{"formula": "Mo6SnS8", "sg": "R-3", "xc": "DFT (PBEsol)", "atomic volume [Å³/atom]": 17.9, "observed": "volume 18.54 Å³/atom (diffraction)"}
{"formula": "Mn6AlBSb", "sg": "P-6", "xc": "DFT (PBE)", "DOS near EF (about ±0.2 eV) [states/eV per atom]": 0.987, "spin polarization ratio near the Fermi energy [%]": 33.22, "largest on-site spin moment [μB]": 2.453}
{"formula": "HfFe6Ga6", "sg": "Immm", "case": "-1.5% biaxial strain in the (001) plane", "xc": "LAK", "DOS near EF (about ±0.4 eV) [states/eV per atom]": 0.378, "spin polarization ratio near the Fermi energy [%]": 5.34, "largest on-site spin moment [μB]": 2.493}
{"formula": "Fe2Pt3Pd3", "sg": "P4mm", "case": "biaxial ε∥ = -1.5%, (001) plane", "xc": "EAM (force field)", "atomic volume [Å³/atom]": 13.7}
{"formula": "CdCoO2", "sg": "P-4m2", "case": "+1% uniaxial strain along [110]", "xc": "DFT (PBE)", "largest on-site spin moment [μB]": 2.220}
{"formula": "Cs6OBr4", "sg": "R-3c", "xc": "MACE-MPA-0 (machine-learned potential)", "E_f [eV per atom]": -1.71}
{"formula": "RbCuInN2", "sg": "P-4m2", "xc": "DFT (PBEsol)", "remark": "doubtful: it includes the strain energy of another functional's geometry", "E_f [eV per atom]": 0.45}
{"formula": "Al4P3As", "sg": "Amm2", "case": "biaxial ε∥ = +1%, (001) plane", "xc": "GW (G0W0 from PBE)", "remark": "doubtful: the step to a band edge, which was taken from another method's bands, may not hold here", "computed energy gap [eV]": 2.08}
{"formula": "Fe2CoIn", "sg": "P4/mmm", "xc": "DFT (PBE)", "volumetric mass density [g cm⁻³]": 8.662, "average nearest-neighbour interatomic distance [Å]": 2.634, "cell length a [Å]": 3.725, "cell parameter along the c axis [Å]": 3.944, "avg. NN distance at the In site (12 neighbors) [Å]": 2.686}
{"formula": "KYCdN2", "sg": "P-4m2", "xc": "PET-MAD-S 1.6 (machine-learned potential)", "incompressibility [GPa]": 43}
{"formula": "SiC", "sg": "P3m1", "xc": "DFT (PBE)", "volumetric mass density [g cm⁻³]": 3.120, "average nearest-neighbour interatomic distance [Å]": 1.796, "cell length a [Å]": 2.798, "cell parameter along the c axis [Å]": 9.445, "avg. NN distance at the C site (4 neighbors) [Å]": 1.767, "observed": "SiC (moissanite (hexagonal), P63mc): density 3.2 g/cm³"}
{"formula": "Ni", "case": "-1.5% uniaxial deformation along [110]", "xc": "EAM (force field)", "strain energy per atom [meV per atom]": 1.795, "σ_uniaxial (tensile > 0) [GPa]": -3.651}
{"formula": "Mg3SSeTe", "sg": "P3m1", "xc": "r2SCAN meta-GGA", "remark": "without LO-TO splitting", "ω_max(Γ) [cm-1]": 375}
{"formula": "InLiSe", "sg": "P4/mmm", "xc": "MACE-MPA-0 (machine-learned potential)", "remark": "without LO-TO splitting", "ω_max(Γ) [cm-1]": 282}
{"formula": "ReSTe", "sg": "P63mc", "xc": "PBE+D3(BJ)", "elastic stiffness constant C33 [GPa]": 69.38, "elastic stiffness constant C44 [GPa]": 21.58, "Poisson's ratio (Hill)": 0.257}
{"formula": "Ba4PbTi5O15", "sg": "P4/mmm", "case": "-1.5% uniaxial deformation along [110]", "xc": "r2SCAN meta-GGA", "strain energy per atom [meV per atom]": 2.833, "σ_uniaxial (tensile > 0) [GPa]": -4.567}
{"formula": "SbNbAs2I2", "sg": "P-6m2", "xc": "rSCAN", "computed energy gap [eV]": 0.00}
{"formula": "HfWO5", "sg": "Pmma", "xc": "WC", "remark": "without LO-TO splitting", "ω_max(Γ) [cm-1]": 962}
{"formula": "MnCoPtCu", "sg": "Pmmm", "xc": "MACE-MPA-0 (machine-learned potential)", "remark": "without LO-TO splitting", "ω_max(Γ) [cm-1]": 242}
{"formula": "MoW2Se9", "sg": "Cmmm", "xc": "DFT (PBE)", "DOS near EF (about ±0.4 eV) [states/eV per atom]": 0.814}
{"formula": "Pd4Al3Ge", "sg": "R3", "xc": "r2SCAN meta-GGA", "DOS near EF (about ±0.2 eV) [states/eV per atom]": 0.198}
{"formula": "TiTa2NbC4", "sg": "P2/m", "case": "(001) plane strained biaxially by +1.5%, remaining dimensions unchanged", "xc": "r2SCAN meta-GGA", "average nearest-neighbour interatomic distance [Å]": 2.236, "smallest first-neighbour distance of tantalum [Å]": 2.230, "maximum first-shell bond length around tantalum [Å]": 2.249}
{"formula": "LiZn", "sg": "Pm-3m", "xc": "LAK", "computed energy gap [eV]": 0.00}
{"formula": "Ti3Al5", "sg": "Pmmm", "xc": "DFT (PBE)", "DOS near EF (about ±0.2 eV) [states/eV per atom]": 0.597}